C6 Ge1 Si5 (P3m1) | GFN1-xTB (tight binding) | average electron effective mass 0.66 m₀
Na₃BiSe₄ (sodium bismuth selenide) (I4̄3m) | DFT (LDA) | bulk elastic modulus 24 GPa
Pt3IrSi4 (Cm), -1% uniaxial strain along [001] | DFT-PBEsol | volume 15 Å3/atom
Cu₂ScGaO₄ (copper scandium gallium oxide) (P3̄m1) | DFT-PBE (remark: without LO-TO splitting) | maximum zone-center phonon frequency (no LO-TO splitting) 713 cm-1
Ga4N3P (P3m1), -4.5% biaxial strain in the (10-10) plane | GFN1-xTB (tight binding) | E(ε) − E(0) 33.43 meV/atom | average in-plane stress (σxx + σyy)/2 (tensile > 0) -7.990 GPa
hcp titanium, +1.6% biaxial strain in the (0001) plane | GFN1-xTB (tight binding) | lowest optical-branch frequency at the BZ center (negative for an imaginary mode) 154.7 cm-1
S3 Se3 Sn2 V1 (P3m1), -1.2% uniaxial strain along [1-100] | PBE+D3(BJ) | volume 22 Å3/atom
Mg₂Zn₅O₇ (magnesium zinc oxide) (R3m), +0.5% biaxial strain in the (10-10) plane | rigid-ion Morse (force field) | E(ε) − E(0) 0.312 meV/atom | average in-plane stress (σxx + σyy)/2 (tensile > 0) 0.844 GPa
Ge3 Si1 Sn2 (P3m1) | DFT (LDA) | density of states within about 0.2 eV of the Fermi energy 0.032 states/eV per atom
MnFe2Pt2Ni7 (Pmmm) | DFT (LDA) | density of states within about 0.4 eV of the Fermi energy 0.947 states/eV per atom | spin polarization P close to the Fermi level -32.01 % | largest local magnetic moment (spin contribution) 3.327 Bohr magnetons
SiS₂ (silicon disulfide) (I4̄2d), on the lattice of GeS2 | DFT-PBE (remark: without LO-TO splitting) | maximum zone-center phonon frequency (no LO-TO splitting) 501 cm-1 [experimental value: unstrained SiS2 (bulk chain structure of edge-sharing tetrahedra, Ibam): highest zone-centre phonon 630 cm⁻¹ (Raman)]
Sn3Se4Te2 (P-3m1) | DFT-PBEsol (remark: doubtful: it includes the strain energy of another functional's geometry) | heat of formation -0.3 eV/atom
CdI2-type hafnium diselenide | PET-MAD-S 1.6+D3(BJ) (machine-learned potential) | heat of formation -1.5 eV/atom
Se2 Si1 Ti1 (Pmm2) | rev-vdW-DF2 (remark: doubtful) | mean carrier speed at the Fermi energy 3.469 10⁵ m/s
La3 Nb1 O14 Ta1 Y3 (P1), +1.6% biaxial strain in the (001) plane, other dimensions held | DFT-PBEsol | hole effective mass (harmonic mean over directions) 1.968 m₀ | E(ε) − E(0) 5.421 meV/atom | average in-plane stress (σxx + σyy)/2 (tensile > 0) 4.108 GPa
beta-strontium disilicide (I4₁/amd) | DFT-PBEsol | density of states within about 0.2 eV of the Fermi energy 0.288 states/eV per atom
S5 Se3 Zn8 (P3m1) | HSE06@PBE | computed minimum direct energy gap 2.499 eV
MgAl₂O₄ (magnesium aluminate) (R3m) | HSE06@PBE | computed minimum direct energy gap 6.433 eV
TiBiO₃ (titanium bismuth oxide) (Pm3̄m) | DFT-r2SCAN | heat of formation -2.1 eV/atom
Pb₂HfSnO₆ (lead hafnium tin oxide) (Pmm2) | MS2 | computed minimum direct energy gap 2.869 eV
Pb₂Bi₂O₅ (lead bismuth oxide) (P2₁/c) | SCAN | computed minimum direct energy gap 2.423 eV
C1 Si3 (R3m), at 5 GPa | GFN1-xTB (tight binding) (remark: doubtful: it relaxed to a cell whose proportions differ from the given one's by over 8%) | density of states within about 0.2 eV of the Fermi energy 0.141 states/eV per atom
full-Heusler MnCo₂Si | vdW-DF-cx | total magnetic moment per atom 1.2 μB/atom [experimental value: saturation moment per atom 1.23 μB (L2_1 Heusler)]
TiO₂ (titanium dioxide) (Fm3̄m), on the lattice of ZrO2 | DFT-r2SCAN | computed minimum direct energy gap 1.794 eV [experimental value: unstrained TiO2 (anatase, I41/amd): smallest direct gap 3.98 eV (experiment quoted from earlier work)]
SeVO4F (C2/c) | DFT-r2SCAN | largest local magnetic moment (spin contribution) 1.840 Bohr magnetons
Na-Cd compound NaCd₂ (Fd3̄m) | DFT-PBE | heat of formation -0.1 eV/atom [experimental value: NaCd2 (γ): formation enthalpy -35 kJ/mol]
YScO3 (P63/mmc), +1.6% uniaxial strain along [1-100] | DFT-PBE | volume 14 Å3/atom
Pt1 S2 Se2 Zr1 (P2/m) | PBE+D3(BJ) (remark: without LO-TO splitting) | maximum zone-center phonon frequency (no LO-TO splitting) 310 cm-1
Zr-Ni-Zn compound ZrNi₄Zn (F4̄3m), -1.6% uniaxial strain along [001] | DFT (LDA) | volume 12 Å3/atom
ZrAlC₂ (zirconium aluminum carbide) (P4/mmm) | TPSS | density of states within about 0.2 eV of the Fermi energy 0.610 states/eV per atom | mean carrier speed at the Fermi energy 4.373 10⁵ m/s
KBiHf2O6 (Pmm2), +1.5% uniaxial strain along [010] | DFT-PBE (remark: doubtful) | average electron effective mass 1.27 m₀
Mg₂PbSn₂S₅ (magnesium lead tin sulfide) (I4/mmm), +1% biaxial strain in the (001) plane | DFT-PBE | volume 23 Å3/atom